Computed values

rhombohedral HgNi5O6 (#166) was studied in r2SCAN+U, where its bulk modulus equals 185 GPa. Within r2SCAN meta-GGA, rhombohedral Mn2CuBe7Al2 (#166) is found to have a bulk modulus of 118 GPa. KClF6 (R-3) was studied in r2SCAN meta-GGA, where its bulk modulus equals 20 GPa. tetragonal InTe (I4/mcm) was studied in r2SCAN+rVV10, where its bulk modulus equals 25 GPa. When InTe (I4/mcm) is measured, the bulk modulus is 28.7 GPa (high-pressure diffraction). Within r2SCAN meta-GGA, cubic MnPtGa (#216) is found to have a bulk modulus of 118 GPa. Within r2SCAN meta-GGA, Mn3Ir4Ge (R-3m) is found to have a bulk modulus of 222 GPa. Within r2SCAN+rVV10, rhombohedral BSe (#166) is found to have a bulk modulus of 51 GPa. Within r2SCAN meta-GGA, CeVO4 (P2/c) is found to have a bulk modulus of 143 GPa. Experiment gives CeVO4 (zircon, I41/amd) a bulk modulus of 125 GPa (powder, 300 K, high-pressure synchrotron XRD). Ru4AlSi3 (I4/mmm) was studied in r2SCAN meta-GGA, where its bulk modulus equals 269 GPa. Within r2SCAN meta-GGA, Cr2Mn2Ir3Pt (Pmm2) is found to have a bulk modulus of 208 GPa. rhombohedral Cs2SrCdI6 (#146) was studied in r2SCAN+rVV10, where its bulk modulus equals 9 GPa. Within r2SCAN meta-GGA, ZnAlMoS4 (Imm2) is found to have a bulk modulus of 95 GPa. Within r2SCAN meta-GGA, rhombohedral Ba2LaBiNi2Ru2O12 (#148) is found to have a bulk modulus of 144 GPa. hexagonal TcOsB4 (#187) was studied in r2SCAN meta-GGA, where its bulk modulus equals 338 GPa. Within r2SCAN+U, BiMnO3 (P21/c) is found to have a bulk modulus of 85 GPa. Within r2SCAN meta-GGA, tetragonal VPd5S (#123) is found to have a bulk modulus of 159 GPa. tetragonal LaMgGaTe4 (#82) was studied in r2SCAN+rVV10, where its bulk modulus equals 37 GPa. tetragonal Fe2Co3Sn (#129) was studied in r2SCAN meta-GGA, where its bulk modulus equals 188 GPa. monoclinic ScTiMn3Fe (#12) was studied in r2SCAN meta-GGA, where its bulk modulus equals 83 GPa. rhombohedral Mn2FeCo2 (#166) was studied in r2SCAN meta-GGA, where its bulk modulus equals 139 GPa. rhombohedral HfTiCrMn3 (#166) was studied in r2SCAN meta-GGA, where its bulk modulus equals 85 GPa. TmTe (P63/mmc) was studied in r2SCAN meta-GGA, where its bulk modulus equals 70 GPa. As measured, TmTe (Fm-3m) has a bulk modulus of 38 GPa (single crystal, 300 K, from (c11+2c12)/3). trigonal Zr4Fe7Co (#164) was studied in r2SCAN meta-GGA, where its bulk modulus equals 136 GPa. orthorhombic CaCrO3 (#62) was studied in r2SCAN+U, where its bulk modulus equals 194 GPa. Experiment gives it a bulk modulus of 189 GPa (perovskite, 298 K, high-pressure x-ray diffraction).